- chalcopyrite magnesium silicon arsenide (I-42d, no. 122): r²SCAN volume 23 Å³/atom
- CsBaSb (P-62m, no. 189): r2SCAN+rVV10 energy of formation -0.9 eV/atom
- EuAgBi (P63mc, no. 186): r²SCAN energy of formation -0.7 eV/atom
- W2MoO2Br11 (P1, no. 1): r2SCAN+rVV10 volume 30 Å³/atom
- Cs2Te3 (Cmc21, no. 36): HSE calculated band gap 1.2 eV
- Ac2CoMoO6 (P-1): r2SCAN+U largest atomic moment 2.61 μB, magnetisation 0.00 T, lead of parallel spins over the best other order -11 meV per magnetic atom
- Ni2NbSe3 (P21/m): r2SCAN+rVV10 volume 19 Å³/atom
- GaMoO3 (R-3, no. 148): r²SCAN largest atomic moment 1.21 μB, magnetisation 0.00 T, lead of parallel spins over the best other order -146 meV per magnetic atom
- Rb2TlAuS2 (C2/c, no. 15): r2SCAN+rVV10 shear modulus 5 GPa, Young's modulus 14 GPa
- SrZn2Ge2 (P-3m1, no. 164): r²SCAN volume 23 Å³/atom
- Tl3VO4 (thallium(I) orthovanadate) (P63, no. 173): GGA-PBE calculated band gap 2.9 eV
- CaO2 (calcium peroxide) (C2/c, no. 15): DD-r2SCANH excess of the least direct gap over the band gap by DD-r2SCANH 0.02 eV
- NiCoS4 (P21/c, no. 14): r²SCAN largest atomic moment 1.27 μB, magnetisation 0.13 T, size of the spin polarisation at Fermi level 100 %, lead of parallel spins over the best other order -24 meV per magnetic atom
- half-Heusler UNiSn: GGA-PBE calculated band gap 0.0 eV; vs experiment: band gap = 0.12 eV (activated electrical resistivity)
- La2AlVO6 (P21/c, no. 14): r2SCAN+U volume 12 Å³/atom
- Sc2Ni2Sn (P4/mbm): r2SCAN, Reuss's bound at 300 K Reuss bulk modulus at 300 K by r2SCAN 105.9 GPa
- KCoO2 (Ima2, no. 46): r2SCAN+U net moment 0.0 μB/atom
- PbSb2O6-type strontium metaantimonate (P-31m, no. 162): r2SCAN+rVV10 calculated band gap 3.7 eV; vs experiment: band gap = 5.0 eV (powder, optical)
- KLaSe2 (R-3m, no. 166): an optimally tuned hybrid (PBE-based) tuned share of exact exchange at short range 36.6 %, spread of the Wannier function that it's tuned on 2.65 Å²
- KMn3O6 (Cmcm, no. 63): r²SCAN density 3.58 g/cm³, energy above competing phases 5 meV/atom, cohesive energy 4.84 eV/atom
- Pr2Fe3B12 (Pmm2): GGA-PBE (remark: 4f moments left out) net moment 0.0 μB/atom
- NaMgF3 (sodium magnesium fluoride) (P213, no. 198), start: r²SCAN: GW (G0W0 from r2SCAN) calculated band gap 11.6 eV
- TcMnBe2 (P4/nmm, no. 129): GGA-PBE net moment 0.0 μB/atom
- LiBeF3 (lithium trifluoroberyllate) (Pbca, no. 61): r2SCAN0 energy of formation -3.5 eV/atom; vs experiment: LiBeF3 (phase not stated): formation enthalpy = -1632.6 kJ/mol